{"compound": "KGdIr2Se6", "space_group": "P4/mmm", "method": "DFT (PBE)", "mean atomic volume [A^3/atom]": 23.9}
{"compound": "monoclinic HfTi3Si4", "space_group": "P2_1/m", "system": "ordered P21/m structure with 40% unlike-atom pairs", "method": "DFT (PBE)", "mean atomic volume [A^3/atom]": 15.5}
{"compound": "trigonal PdPtSbSn", "space_group": "P3m1", "method": "DFT (PBEsol)", "mean atomic volume [A^3/atom]": 20.1}
{"compound": "orthorhombic NaCrVO4", "space_group": "Pnma", "method": "PBE+U", "mean atomic volume [A^3/atom]": 10.5}
{"compound": "hexagonal Mn2SnSi", "space_group": "P-6m2", "method": "PET-OMat-S (machine-learned potential)", "mean atomic volume [A^3/atom]": 16.0}
{"compound": "monoclinic MoW4", "space_group": "C2/m", "method": "DFT (PBE)", "mean atomic volume [A^3/atom]": 16.1}
{"compound": "rhombohedral GaScO3", "space_group": "R3c", "method": "SevenNet-0 (machine-learned potential)", "mean atomic volume [A^3/atom]": 11.0}
{"compound": "hexagonal Pd2CuSn", "space_group": "P-6m2", "method": "RPBE", "mean atomic volume [A^3/atom]": 19.1}
{"compound": "Co3NiSi8", "space_group": "Cmmm", "method": "GFN1-xTB (tight binding)", "mean atomic volume [A^3/atom]": 13.9}
{"compound": "MnCoNi2", "space_group": "Pmmm", "system": "-2.4% biaxial strain in the (001) plane", "method": "SevenNet-0 (machine-learned potential)", "remark": "not the ground state", "mean atomic volume [A^3/atom]": 10.8}
{"compound": "rhombohedral Au2Bi2PNCl2", "space_group": "R3m", "system": "at a pressure of 4.5 GPa", "method": "vdW-DF-C09", "mean atomic volume [A^3/atom]": 21.4}
{"compound": "monoclinic TiIr2PtSi4", "space_group": "Pm", "system": "uniaxial strain ∥ [010]: -1%", "method": "PET-OMat-S (machine-learned potential)", "mean atomic volume [A^3/atom]": 15.3}
{"compound": "hexagonal KGaGeO4", "space_group": "P6_3", "method": "DFT (PBEsol)", "mean atomic volume [A^3/atom]": 15.8}
{"compound": "monoclinic Ba4FeNiO8", "space_group": "Pc", "system": "+0.75% (001) biaxial strain", "method": "CHGNet 0.3.0 (machine-learned potential)", "mean atomic volume [A^3/atom]": 17.8}
{"compound": "cubic BaFCl", "space_group": "F-43m", "lab value": "BaFCl (P4/nmm): volume 23.56 Å³/atom (diffraction)", "method": "DFT-LDA", "mean atomic volume [A^3/atom]": 25.5}
{"compound": "cubic RuCuAl", "space_group": "F-43m", "method": "MS2", "mean atomic volume [A^3/atom]": 14.6}